silicon dioxide [P1], Al_Si defect (site 3 of 4), 1 in every 8 substituted by PBE -> computed maximum bandgap in the neighbourhood of the Fermi energy 5.385 eV, computed E_LUMO − E_HOMO 0.154 eV; vs measured: undoped SiO2 (quartz, P3121): band gap 9.0 eV (approximate)
manganese aluminum oxide [I4_1/amd] by HSEsol -> computed maximum bandgap in the neighbourhood of the Fermi energy 4.362 eV, computed E_LUMO − E_HOMO 4.362 eV, maximum local spin moment 4.017 μ_B; vs measured: MnAl2O4 (spinel, Fd-3m): ordered moment 3.7 μB (for Mn, neutron diffraction)
2H-tungsten diselenide, H_i^× defect, 24 atoms per supercell by PBE+D3(BJ) -> computed maximum bandgap in the neighbourhood of the Fermi energy 0.564 eV, computed E_LUMO − E_HOMO 0.000 eV; vs measured: WSe2 (P63/mmc): band gap 1.2 eV (n-type)
tetragonal cesium hydrogen difluoride by PBEsol0 -> computed maximum bandgap in the neighbourhood of the Fermi energy 9.330 eV, computed E_LUMO − E_HOMO 9.330 eV
Al1 As3 Ga5 P3 [Pm] by r2SCAN -> computed maximum bandgap in the neighbourhood of the Fermi energy 1.549 eV, computed E_LUMO − E_HOMO 1.549 eV
Sn4S7Se [R3m], neutral S-on-Sn antisite (next to 6 S), 24-atom cell by PBE -> computed maximum bandgap in the neighbourhood of the Fermi energy 0.970 eV, computed E_LUMO − E_HOMO 0.970 eV
ordered AlAs0.5Sb0.5 [R3m], V_Sb^× defect, 28 atoms per supercell by revTPSS -> computed maximum bandgap in the neighbourhood of the Fermi energy 0.833 eV, computed E_LUMO − E_HOMO 0.000 eV
germanium monosulfide, Sb_S defect in a sheet, 12.5% Sb-doped by LDA -> computed maximum bandgap in the neighbourhood of the Fermi energy 0.987 eV, computed E_LUMO − E_HOMO 0.000 eV
HfZr3O8 [I-42m], neutral Zr interstitial, 24-atom cell by PBE -> computed maximum bandgap in the neighbourhood of the Fermi energy 1.808 eV, computed E_LUMO − E_HOMO 0.690 eV
InGaP2 [P3m1] by PBEsol -> computed maximum bandgap in the neighbourhood of the Fermi energy 0.523 eV, computed E_LUMO − E_HOMO 0.523 eV; vs measured: Ga0.5In0.5P (alloy, F-43m): band gap 1.98 eV
Ba3Zr2O7 [I4/mmm] by mBJ -> computed maximum bandgap in the neighbourhood of the Fermi energy 4.122 eV, computed E_LUMO − E_HOMO 4.122 eV
wurtzite AlAs [P63mc], Ge substituting for As, 1 in 24 by PBE+D3(BJ) -> computed maximum bandgap in the neighbourhood of the Fermi energy 1.585 eV, computed E_LUMO − E_HOMO 0.000 eV; vs measured: undoped AlAs (F-43m): band gap 2.16 eV
rutile GeO2 [P42/mnm], neutral O interstitial, under -2% of biaxial strain in the (001) plane, 24-atom cell by PBEsol -> computed maximum bandgap in the neighbourhood of the Fermi energy 1.468 eV, computed E_LUMO − E_HOMO 1.468 eV; vs measured: undoped GeO2 (rutile, P42/mnm): band gap 4.6 eV (single crystal, spectroscopic ellipsometry)
Al2TaNbO8 [P1], F substituting for O (site 4 of 8), 1 in 24 by PBE -> computed maximum bandgap in the neighbourhood of the Fermi energy 3.249 eV, computed E_LUMO − E_HOMO 0.549 eV
ordered Sn0.25Si0.25Ge0.5 [P-4m2] by PBE0 -> computed maximum bandgap in the neighbourhood of the Fermi energy 1.221 eV, computed E_LUMO − E_HOMO 1.221 eV
HfGeO4 [Cmmm] by HSE06@PBE -> computed maximum bandgap in the neighbourhood of the Fermi energy 3.260 eV, computed E_LUMO − E_HOMO 3.260 eV
ordered AlP0.6As0.4 [R3m], Sb_As defect (site 1 of 2), 1 in every 6 substituted by r2SCAN -> computed maximum bandgap in the neighbourhood of the Fermi energy 1.296 eV, computed E_LUMO − E_HOMO 1.296 eV
vacancy-ordered double perovskite cesium hexaiodostannate, Cl_I defect, 1 in every 24 substituted by PBE -> computed maximum bandgap in the neighbourhood of the Fermi energy 2.193 eV, computed E_LUMO − E_HOMO 0.291 eV
half-Heusler LiMgBi, V_Mg^× defect, 24 atoms per supercell by mBJ -> computed maximum bandgap in the neighbourhood of the Fermi energy 1.083 eV, computed E_LUMO − E_HOMO 0.000 eV; vs measured: undoped LiMgBi (antifluorite type, F-43m): band gap 0.4 eV
ordered AlTa0.5Nb0.5N2O [P1], V_N^× defect (site 1 of 4), 30 atoms per supercell by PBEsol -> computed maximum bandgap in the neighbourhood of the Fermi energy 1.501 eV, computed E_LUMO − E_HOMO 0.200 eV
STO [Pm], O_i^× defect, 30 atoms per supercell by B3LYP -> computed maximum bandgap in the neighbourhood of the Fermi energy 3.631 eV, computed E_LUMO − E_HOMO 3.631 eV; vs measured: undoped SrTiO3 (Pm-3m): band gap 3.1 eV (powder, diffuse reflectance)
Cd3 Mg1 Te6 Zn2 [P3m1] by PBE0@PBE -> computed maximum bandgap in the neighbourhood of the Fermi energy 2.372 eV, computed E_LUMO − E_HOMO 2.372 eV
AlN [Fm-3m] by AM05 -> computed maximum bandgap in the neighbourhood of the Fermi energy 4.535 eV, computed E_LUMO − E_HOMO 4.535 eV; vs measured: AlN (hexagonal, P63mc): band gap 6.0 eV
ordered MoS1.75Se0.25 [Pm] by HSE06@PBE -> computed maximum bandgap in the neighbourhood of the Fermi energy 1.259 eV, computed E_LUMO − E_HOMO 1.259 eV